Calculated properties

Cs2YSbTe4 (P2/m, #10) / PET-OMat-S (machine-learned potential) (remark: without LO-TO splitting) / highest optical phonon frequency at Γ 159 cm⁻¹
Cs2K2ZnSb2 (R-3m, #166) / TPSS (remark: doubtful: it includes the strain energy of another functional's geometry) / formation enthalpy -0.44 eV per atom
HfS2 (R-3m) / r2SCAN+D3(BJ)-ATM / average volume per atom 23.1 Å3/atom
Si2C3 (C2/m, #12) / HSE06 / average volume per atom 9.8 Å3/atom
ZB InP, ε_biax = -1% in the (110) plane / LDA (remark: without LO-TO splitting) / highest optical phonon frequency at Γ 314 cm⁻¹; vs experiment: InP (F-43m): highest zone-centre phonon = 304 cm⁻¹ (at room temperature, by Raman scattering, on a single crystal)
Ta2V2CN (P3m1, #156) / r2SCAN / phonon-limited basal-plane resistivity at room temperature 26.13 micro-ohm cm / c-axis electron-phonon resistivity at room temperature 20.76 micro-ohm cm / electron-phonon coupling parameter 0.400 / electron mean free path at room temperature 6.016 nm
Ti6PdPb (Pm-3, #200) / HSE06 (remark: doubtful: it includes the strain energy of another functional's geometry) / formation enthalpy -0.23 eV per atom
beta-BaHfP2O8 / LDA+U / ⟨ε_∞⟩ 3.042 / n_avg (long-wavelength limit, mean over directions) 1.744 / signed birefringence (n_ε − n_ω) -0.002
BaGeF4 (P4/mmm, #123) / HSE06 / theoretical direct gap E_g,dir 5.965 eV / hole eff. mass (directional harmonic avg.) 2.111 m_0
Cd3Mg2S4Te (R3m, #160) / PET-OMat-S+D3(BJ) (machine-learned potential) / formation enthalpy -0.86 eV per atom
SnSi3 (P2/m) / PET-OMat-S (machine-learned potential) / average volume per atom 23.9 Å3/atom
HfSi3C4 (P-4m2, #115) / LDA (remark: doubtful) / hole eff. mass (directional harmonic avg.) 0.741 m_0